First-principles data

CdZnO2 [P3m1] (-1.5% biaxial strain in the (0001) plane, other dimensions held) was studied in DFT (r2SCAN), where its E(ε) − E(0) equals 5.078 meV per atom and its average in-plane stress (tensile positive) equals -3.824 GPa.
t-hafnium(IV) oxide (-1.6% uniaxial strain along [100]) was studied in DFT (r2SCAN), where its atomic volume equals 11 Å3/atom. In experiments on unstrained HfO2 (P21/c), the volume is 11.53 Å³/atom (diffraction).
Ru3MoTa2Si3 [Amm2, orthorhombic] was studied in DFT (PBEsol), where its atomic volume equals 14 Å3/atom.
zincblende gallium bismide was studied in RPBE+D3, where its K0 equals 38 GPa.
Within DFT (PBE), Ti2BaSrO6 [Fm-3m, cubic] is found to have a K0 of 167 GPa.
Within RPBE, InB2N3 [Cm, monoclinic] is found to have an atomic volume of 11 Å3/atom.
η-AuSn4 [Ccce] (-3.6% biaxial strain in the (100) plane) was studied in DFT (PBE), where its lattice parameter a equals 6.960 Å, its b lattice parameter equals 11.55 Å, its c equals 6.328 Å, its density ρ equals 8.768 g cm⁻³, its average nearest-neighbor distance equals 2.862 Å and its shortest Sn–X distance (X in the first shell) equals 2.862 Å. When AuSn4 (Ccce) is measured, a = 6.547, b = 11.757, c = 6.496 Å (X-ray diffraction, on the paper's own axes). When unstrained AuSn4 (η, PtSn4 type, Aea2) is measured, the density is 9.2 g/cm³.
NiNbSi [F-43m, cubic] (on the lattice of MoNiSi) was studied in DFT (LDA), where its total magnetic moment per atom equals 0.0 μB/atom.
dhcp palladium [P6_3/mmc, hexagonal] was studied in DFT (LDA), where its lowest zone-centre optic mode frequency (negative when imaginary) equals 50.78 cm-1.
Within MACE-MPA-0 (machine-learned potential), Sn3Ge3Si4 [Imm2] (-0.75% biaxial strain in the (001) plane) is found to have an atomic volume of 25 Å3/atom.
SnMnCu2 [Ama2, orthorhombic] was studied in PET-OMat-S (machine-learned potential) (remark: not the ground state), where its heat of formation equals 0.1 eV per atom.
Within HSE06@PBE, Na2SnWO6 [R-3] (+0.75% biaxial strain in the (0001) plane) is found to have a calculated Eg of 4.6 eV.
Within hybrid DFT (HSE06), B2 potassium bromide (on the lattice of TlBr) is found to have a calculated minimum direct energy gap of 5.321 eV. In experiments on unstrained KBr (rock salt, Fm-3m), the band gap is 7.4 eV (mostly low-temperature values).
HfSiO4 [P2] was studied in DFT (r2SCAN), where its density ρ equals 4.882 g cm⁻³, its average nearest-neighbor distance equals 1.708 Å, its lattice parameter a equals 5.850 Å, its b lattice parameter equals 5.548 Å, its c equals 8.652 Å and its conventional unit-cell parameter β equals 100.5 deg. Measurements on HfSiO4 (hafnon, zircon type, I41/amd) find a density of 7 g/cm³.
ordered Ge2.5Si0.5N4 [F-43m, cubic] was studied in PBE+D2, where its calculated minimum direct energy gap equals 1.915 eV.
Within WC, SnCdCu2O4 [P-3m1, trigonal] (+3.6% biaxial strain in the (0001) plane) is found to have a density of states within about 0.2 eV of the Fermi energy of 0.595 states/eV per atom and a maximum site-projected spin moment of 0.000 μB.
ordered Sr0.5Ca0.5S [R-3m, rhombohedral] was studied in SCAN, where its hole effective mass (harmonic mean over directions) equals 0.549 m_e.
HfSiC2 [P6_3mc, hexagonal] (P3m1 order with 50% unlike pairs) was studied in optB88-vdW, where its energy relative to the P3m1 ordering with 25% unlike pairs equals 60.94 meV per atom.
Within PET-MAD-S 1.6 (machine-learned potential), Al4Ag3 [Amm2, orthorhombic] (remark: without LO-TO splitting) is found to have a maximum zone-center phonon frequency (no LO-TO splitting) of 334 cm-1.
Within DFT (PBEsol), Ag6Cl5I [Cmmm, orthorhombic] is found to have an effective mass of electrons of 0.23 m_e.
Within MACE-MPA-0 (machine-learned potential), rocksalt yttrium monoantimonide is found to have an arithmetic mean of the Voigt and Reuss shear moduli of 35.42 GPa, a VRH Young's modulus of 88.38 GPa, a c11 of 139.0 GPa, a c12 of 18.10 GPa, a c44 of 24.39 GPa and a Poisson's ratio (Voigt–Reuss–Hill average) of 0.248.
Within DFT (PBE), AuYNa2Cl6 [Fm-3m, cubic] is found to have an atomic volume of 30 Å3/atom.
Within DFT (r2SCAN), Sc2ZnSi [P4/mmm] is found to have a density of states within about 0.2 eV of the Fermi energy of 0.608 states/eV per atom and an avg. Fermi velocity vF of 3.211 10⁵ m/s.
ordered Cd0.25Zn0.75O [Pm, monoclinic] (-3% biaxial strain in the (001) plane) was studied in PET-MAD-S 1.6 (machine-learned potential), where its E(ε) − E(0) equals 10.61 meV per atom and its average in-plane stress (tensile positive) equals -4.345 GPa.
Within DFT (PBE), GaPd12V3 [P-6m2, hexagonal] is found to have a heat of formation of -0.3 eV per atom.
A sheet of LiAlCl4 was studied in DFT (PBE), where its heat of formation equals -1.7 eV per atom.
PtTiS4 [C2/m, monoclinic] was studied in r2SCAN+rVV10, where its density ρ equals 5.285 g cm⁻³, its average nearest-neighbor distance equals 2.406 Å, its lattice parameter a equals 12.70 Å, its b lattice parameter equals 3.474 Å, its c equals 5.854 Å and its conventional unit-cell parameter β equals 115.5 deg.
Within DFT (PBE), ZnSiN2 [P3m1] (+2% biaxial strain in the (11-20) plane) is found to have a relative change in the (11-20) interplanar spacing of -1.107 %.
Cu2InAlTe4 [I-4] was studied in SevenNet-l3i5+D3(BJ) (machine-learned potential) (remark: without LO-TO splitting), where its maximum zone-center phonon frequency (no LO-TO splitting) equals 303 cm-1.
Within MACE-MPA-0 (machine-learned potential), ScCaRbN2 [P-4m2, tetragonal] is found to have a lowest zone-centre optic mode frequency (negative when imaginary) of -58.26 cm-1.
Within DFT (r2SCAN), Mo2W2TaC5 [P-6m2, hexagonal] (P-6m2 order with 7% unlike pairs) (remark: doubtful: it includes the strain energy of another functional's geometry) is found to have an energy relative to the P3m1 ordering with 20% unlike pairs of -0.478 meV per atom.
AlGa2InAs4 [R3m, rhombohedral] was studied in PET-MAD-S 1.6 (machine-learned potential), where its atomic volume equals 24 Å3/atom.